Computed values

RbAgF2 (space group R-3m), (10-10) surface, 3.5 Å film
functional: HSE03
computed direct gap Eg,dir: 3.816 eV

InGaNAs (space group Pmc21), (110) surface, 9.9 Å film
functional: DFT-LDA
computed direct gap Eg,dir: 0.726 eV

Cs3Cl2Br (space group P-3m1), (11-20) slab, film 12.4 angstroms in thickness
functional: DFT (PBEsol)
computed direct gap Eg,dir: 3.992 eV

Cd5S4Se (space group I-4)
functional: HISS+SOC
computed direct gap Eg,dir: 2.334 eV
hole effective mass (harmonic mean over directions): 0.381 m_0

In2Al3P5 (space group R3m), (11-20) slab, film 4.0 angstroms in thickness
functional: HSEsol
computed direct gap Eg,dir: 2.913 eV

K2Sn3Te5 (space group C2/m)
functional: HISS
computed direct gap Eg,dir: 0.708 eV

SnGe2 (space group Cmcm), (110) surface, 8.2 Å film, hydrogen-capped
functional: HSE06 hybrid DFT
computed direct gap Eg,dir: 1.577 eV

YCuOSe (space group P4/nmm), (100) slab, film 7.7 angstroms in thickness
functional: HISS
computed direct gap Eg,dir: 2.227 eV
observed: bulk YCuOSe (P4/nmm): optical gap 2.58 eV (polycrystal, bulk sample)

GeSiO4 (space group Cmmm), (010) slab, film 15.3 angstroms in thickness
functional: GW (G₀W₀@r2SCAN)
computed direct gap Eg,dir: 5.712 eV

PtS2 (space group R-3m), sheet, 1 layer
functional: GW (G₀W₀@r2SCAN)
computed direct gap Eg,dir: 3.415 eV

HgSbAs (space group P3m1), (11-20) slab, film 9.9 angstroms in thickness
functional: r2SCAN meta-GGA
computed direct gap Eg,dir: 0.646 eV

RbGeF2Cl (space group P21/m), (010) slab, film 9.0 angstroms in thickness
functional: HISS
computed direct gap Eg,dir: 5.188 eV

IrSbAs (space group P21/c)
functional: SCAN
computed direct gap Eg,dir: 0.915 eV

In4AlPSb4 (space group Imm2), (100) slab, film 6.7 angstroms in thickness
functional: HISS
computed direct gap Eg,dir: 1.141 eV

TaOsSb (space group F-43m)
functional: OFR2
computed direct gap Eg,dir: 1.855 eV

B5N4P (space group I-4)
functional: HSE06 hybrid DFT
computed direct gap Eg,dir: 4.853 eV

La2O3 (lanthana) (space group R-3c), (0001) slab, film 7.7 angstroms in thickness
functional: r2SCAN+D4
computed direct gap Eg,dir: 2.896 eV
observed: La2O3 (C-form, Ia-3): optical gap 5.6 eV (film, onset of strong absorption, UV absorption edge)

AlN (aluminum nitride) (space group P42/mnm), (110) slab, film 16.8 angstroms in thickness
functional: AM05
computed direct gap Eg,dir: 2.680 eV
observed: AlN (F-43m): smallest direct gap 5.93 eV (film, spectroscopic ellipsometry)

In4GaP2As3 (space group C2), (100) slab, film 14.0 angstroms in thickness
functional: HISS
computed direct gap Eg,dir: 1.758 eV

Ca2AlNbO6 (space group P21/c), (010) slab, film 10.8 angstroms in thickness
functional: r2SCAN meta-GGA
computed direct gap Eg,dir: 3.200 eV

CsCl2 (space group C2/m), (010) slab, film 4.7 angstroms in thickness
functional: HSE03
computed direct gap Eg,dir: 3.352 eV

Ag2PbBr4 (space group C2/m)
functional: DFT (PBEsol)
computed direct gap Eg,dir: 2.426 eV

HfS (hafnium monosulfide) (space group I41md), (110) slab, film 13.1 angstroms in thickness
functional: HISS
computed direct gap Eg,dir: 0.569 eV

Cd2HgS2Te (space group Imm2), (010) surface, 12.9 Å film
functional: optB86b-vdW
computed direct gap Eg,dir: 0.531 eV